compound, symmetry, case, expt., functional, remark, workfunction [eV]
Ir-Cu-Al compound IrCuAl4, "I422, no. 97", "(100) facet, 12.1 Å thick film", -, vdW-DF-cx, -, 4.2
Li-In-Ga compound Li3InGa, -, "slab model of the (11-20) surface, approximately 9 Å thick", -, r²SCAN, -, 3.9
Co-Fe compound CoFe, -, "slab model of the (110) surface, ~8 Å thick, outermost Fe replaced by Al", -, RPBE, -, 4.4
(0001)-oriented alpha-Ti surface, "P6_3/mmc, no. 194", 4.6 Å thick film, work function 4.6 eV ((0001) face), SCAN, -, 4.3
Y-Ni compound YNi, -, "slab model of the (001) surface, ~11 Å thick, outermost Ni replaced by Si", -, PW91, -, 2.9
(110)-oriented MoGeSi surface, "I4mm, no. 107", 9.2 Å thick film, -, PBE+D2, -, 4.2
(11-20)-oriented TaSiC2 surface, "R3m, no. 160", 4.8 Å thick film, -, r²SCAN, -, 4.4
Ba-Tl compound BaTl2, "P6_3/mmc, no. 194", "(11-20) facet, 10.5 Å thick film", -, PBEsol, -, 3.6
(11-20)-oriented AlB2-type VB2 surface, -, 6.0 Å thick film, VB2 (P6/mmm): work function 4.03 eV (298 K), MS2, -, 5.3
W3Ni, Pm-3m, "(111) surface, 8.9 Å film", -, optB88-vdW, -, 5.3
(001)-oriented orthorhombic PtSi surface, "Pnma, no. 62", 6.0 Å thick film, PtSi (Pnma): work function 5.4 eV (approximate mid-value of reported values), PBE, -, 4.7
SnTaVS6, P312, "sheet, 2 layers", -, r²SCAN, "doubtful: the cells may differ in a second way, such as a distortion that only some of them made, so their differences needn't come from the stated change", 5.7
Z phase (NbCrN), -, "(100) facet, 4.5 Å thick film", -, RPBE, doubtful, 3.6
Cu-Ni-Al compound CuNiAl, "I4mm, no. 107", "(100) facet, 7.4 Å thick film", -, PBEsol, -, 4.4
(0001)-oriented rhombohedral Bi surface, -, 15.5 Å thick film, "Bi (rhombohedral, R-3m): work function 4.4 eV (photoelectric)", PBEsol, -, 4.1
(001)-oriented fcc Cu surface, -, 7.1 Å thick film, "work function 4.6 eV (single crystal, (001) face)", LDA, -, 4.9
HfCoNiSi2, I-4m2, "(100) surface, 7.5 Å film", -, PBE, -, 4.4
MnP-type CrP, Pnma, "(001) surface, 8.8 Å film", -, PBEsol, doubtful, 4.9
Nb5CN4, I4/m, "(110) surface, 9.9 Å film", -, PBE, -, 3.3
(0001)-oriented beta-Sn3N4 surface, -, 8.7 Å thick film, -, PBE, -, 5.7
(100)-oriented Ga2AlNAs2 surface, "I-4m2, no. 119", 5.6 Å thick film, -, PBEsol, -, 4.7
(11-20)-oriented WC-type NbN surface, -, 4.4 Å thick film, NbN (phase not stated): work function 3.92 eV, PBE, -, 3.8
W2MoS4Se2, -, "phosphorus replacing selenium (next to 2 Mo and 1 W) in a sheet, substitution level 1/6", -, PBEsol, doubtful, 5.8
W-Mo compound WMo2, "Fmmm, no. 69", "(010) facet, 8.9 Å thick film", -, r²SCAN, -, 4.7